Q: What does r2SCAN+D3(BJ)-ATM give for Sn2GeSiO8 (C2)?
A: The mean electron effective mass is 0.48 electron masses.

Task: estimate the GGA-PBEsol result for D022 NbAl3 (I4/mmm).
Answer: lattice constant a 3.824 Å and lattice constant c 8.566 Å
Experimentally, NbAl3 (I4/mmm) has a = 3.841, c = 8.641 Å.

Task: estimate the GGA-PBE result for Ba substituting for Cs in alpha-CsCl (Pm-3m) (25% Ba) (remark: doubtful: the moment doesn't fit the electron count, so bands are partly filled on this k-mesh).
Answer: net spin moment of the cell 0.594 μB and largest spin moment on one atom 0.170 μB

Q: What does PBE+D3(BJ) give for the (100) surface of Li2Sr2CTe (Pmn21) (4.1 Å film) (remark: doubtful: it includes the strain energy of another functional's geometry)?
A: The surface energy is 0.60 J/m².

Q: What does PBE+D3(BJ) give for a sheet of BiSbSTe2 (R3m) (2 layers)?
A: The mean electron effective mass is 0.09 electron masses.

Q: What does GGA-PBEsol give for InB2Al3P6 (Cm)?
A: The formation energy is -0.27 eV per atom.

Task: estimate the GGA-PBEsol result for a (100)-oriented Cd3SSeTe surface (Imm2) (thickness t = 8.9 Å).
Answer: electron affinity 4.37 eV

Task: estimate the HSE06@PBE result for CSiO4 (C2221).
Answer: calculated band gap 8.40 eV

Q: What does HSE give for a 2D sheet of Hf2Sn2TeS3Se4?
A: The calculated band gap is 0.65 eV.

Task: estimate the GGA-PBE result for the (110) surface of SiO2 (I-4) (6.3 Å film).
Answer: mean distance to the nearest neighbour 1.589 Å, distance between the film's outermost nuclei 5.827 Å and shortest distance between two atoms 1.527 Å

Q: What does GGA-PBE give for a substitutional F impurity at the O site (next to 1 W) in WO3 (P4/nmm) (doped at 1 in 24, biaxially strained by -0.8% in the (001) plane) (remark: doubtful: it includes the strain energy of another functional's geometry)?
A: The substitution energy is -0.81 eV.

Q: What does PET-MAD-S 1.6 (machine-learned potential) give for As substituting for Ge (site 3 of 5) in SiGe (R3m) (1 in 20)?
A: The substitution energy is 0.26 eV.

Task: estimate the LDA result for cubic BaSnO3 (Pm-3m).
Answer: volume 13.8 Å³ per atom
Experiment gives it a volume of 13.87 Å³/atom (diffraction).

Q: What does PBE+D3(BJ) give for a sheet of Hf2ZrSe5Te (Cm) (1 layer) (remark: doubtful)?
A: The work function is 4.96 eV.

Q: What does GGA-PBEsol give for a (001) film of Ni2GeSi (about 12 Å thick (on the ordered crystal's own axes), with Sn for the outermost Ge)?
A: The density of states within about 0.2 eV of the Fermi level is 0.426 states/eV per atom.

Q: What does HSE06@PBE give for a (101)-oriented Hf2N2O surface (I4/mmm) (thickness t = 7.4 Å)?
A: The calculated smallest direct gap is 4.240 eV.

Task: estimate the GGA-PBEsol result for a (110)-oriented slab of BN (approx. thickness 8 Å, Al instead of the outermost B).
Answer: electron affinity 2.75 eV

Task: estimate the PET-OMat-S (machine-learned potential) result for In5PAs4 (R3m).
Answer: elastic constant C44 23.37 GPa, Poisson's ratio (Hill average) 0.272, Vickers hardness (empirical estimate) 4.052 GPa, longitudinal speed of sound in a polycrystal 4.065 km/s, transverse speed of sound in a polycrystal 2.276 km/s and elastic Debye temperature 245.5 K

Task: estimate the optB88-vdW result for a (11-20)-oriented SrLa surface (P-6m2) (thickness t = 11.6 Å) (remark: doubtful: it includes the strain energy of another functional's geometry).
Answer: surface energy 0.85 J/m²

Q: What does HSE06+D3(BJ) give for a 2D sheet of Sn2GeTe5Se?
A: The calculated band gap is 0.00 eV.

Q: What does HSE give for a (110)-oriented slab of Ca2SrPBi (about 9 Å thick, orientation given in the ordered crystal's axes, with antimony in place of the outermost bismuth)?
A: The electron affinity is 2.99 eV.

Q: What does GGA-PBEsol give for Mg3ZnO4 (Pm-3m)?
A: The energy of mixing from ZnO and MgO in the Fm-3m structure is -6.710 meV/atom.

Task: estimate the HSE06+D3(BJ) result for a (11-20)-oriented CdHgSSe surface (P3m1) (thickness t = 8.6 Å).
Answer: calculated smallest direct gap 2.008 eV

Q: What does r²SCAN give for CdTe?
A: The volume is 35.2 Å³ per atom.
Measurements on it find a volume of 34.01 Å³/atom (diffraction).

Q: What does GGA-PBEsol give for a neutral Te vacancy in rock-salt PbTe (Fm-3m) (32-atom cell)?
A: The mean outward shift of the defect site's first shell of neighbours is -0.118 Å and the largest shift of a host atom is 0.444 Å.

Q: What does rev-vdW-DF2 give for Cu substituting for Ge (site 1 of 2) in Ge2BiSbTe5 (R3m) (12.5% Cu)?
A: The lattice constant a is 4.241 Å, the lattice constant c is 53.72 Å, the mean distance from the doped site to its 3 nearest neighbours is 2.551 Å and the change in volume per atom is -1.004 %.

Q: What does GGA-PBEsol give for a substitutional As impurity at the S site (site 2 of 2) in Cd2SSe (P3m1) (x_As = 12.5%) (remark: doubtful: the moment doesn't fit the electron count, so bands are partly filled on this k-mesh)?
A: The net spin moment of the cell is 0.557 μB and the largest spin moment on one atom is 0.124 μB.

Task: estimate the GGA-PBEsol result for a (010)-oriented Pb3Cd2Se5 surface (C2/m) (thickness t = 6.0 Å).
Answer: ionization potential 4.67 eV

Q: What does PBE+D3 give for a substitutional Se impurity at the Sb site in Al4P2AsSb (R3m) (1 out of 4) (remark: doubtful: it includes the strain energy of another functional's geometry)?
A: The substitution energy is -0.83 eV.

Q: What does GGA-PBE give for a (001)-oriented PdSbTe surface (P213) (thickness t = 6.6 Å)?
A: The electron affinity is 4.62 eV.

Q: What does GGA-PBEsol give for the (001) surface of CaBi2 (Cmcm) (9.1 Å film)?
A: The surface energy is 0.60 J/m².

Q: What does r²SCAN give for a (100)-oriented PdNiGeSi surface (Pmn21) (thickness t = 6.7 Å) (remark: doubtful: it includes the strain energy of another functional's geometry)?
A: The surface energy is 1.38 J/m².